DFT results

## sodium molybdenum fluoride NaMo2F7 (Fm-3m)
r²SCAN+U results
formation energy per atom: -2.49 eV/atom

## Li3AsF6 (P-1)
r2SCAN meta-GGA results
formation energy per atom: -2.77 eV/atom

## Cr4Mn2Se7S (R3m)
r2SCAN meta-GGA results
formation energy per atom: -0.92 eV/atom

## intermetallic Sc7Sn (P-6m2)
GGA-PBE results
formation energy per atom: -0.18 eV/atom

## KHCO2 (Cmcm)
r2SCAN meta-GGA results
formation energy per atom: -1.38 eV/atom
lab value: formation enthalpy = -1.409 eV/atom (298.15 K, critically evaluated thermochemical data)

## scandium cobalt carbide ScCoC2 (Cc)
r2SCAN meta-GGA results
formation energy per atom: -0.32 eV/atom

## CoF3 (Ccce)
r²SCAN+U results
formation energy per atom: -2.13 eV/atom
lab value: CoF3 (R-3c): formation enthalpy = -187 kcal/mol (single crystal, 298 K)

## KCl3 (potassium trichloride) (P2/m)
r2SCAN meta-GGA results
formation energy per atom: -1.17 eV/atom